First-principles data

1. ScPt₂Zn₃ (P6/mmm, hexagonal), +1% biaxial strain in the (0001) plane: DFT-PBEsol cell volume per atom 16.1 Å³ per atom
2. VRh (Pm-3m, cubic): MS-B86bl formation energy from the elements -0.29 eV atom⁻¹
3. InAl₂P₂Sb (P3m1, trigonal): DFT (r2SCAN) DOS within ~0.2 eV of EF 0.064 states/eV per atom
4. GeS2 (Pna21): DSH calculated band-gap energy 4.11 eV; vs measured: GeS2 (amorphous): optical gap = 3.2 eV (298 K, approximate)
5. Sr2AsI (R-3m): GW (G₀W₀@r2SCAN) calculated band-gap energy 2.68 eV
6. copper metavanadate (P-1, triclinic): r2SCAN+rVV10 largest atomic spin magnetic moment 0.677 μ_B; vs measured: ordered moment = 0.7 μB (triclinic, for Cu, 0 K, powder neutron diffraction with NMR extrapolation)
7. beta-erbium dihydride (Fm-3m, cubic): LDA+U cell volume per atom 11.2 Å³ per atom; vs measured: volume = 11.20 Å³/atom (diffraction)
8. Ba₂RuAlO₆ (Fm-3m, cubic), +4.5% shear strain between [110] and [001]: SevenNet-l3i5 (machine-learned potential) (remark: not the ground state) lowest ω_opt(Γ) (< 0 if imaginary) 123.9 cm-1
9. Ti5Ru (Cmmm), +1% uniaxial strain along [100]: TM calculated band-gap energy 0.00 eV
10. CrMoAu₁₀ (C2/m, monoclinic): HISS (remark: doubtful) cell volume per atom 17.6 Å³ per atom
11. V₂Ni (Fmmm, orthorhombic): hybrid DFT (HSE06) cell volume per atom 12.0 Å³ per atom
12. Cs2MoOF5 (I4mm): WC largest atomic spin magnetic moment 0.834 μ_B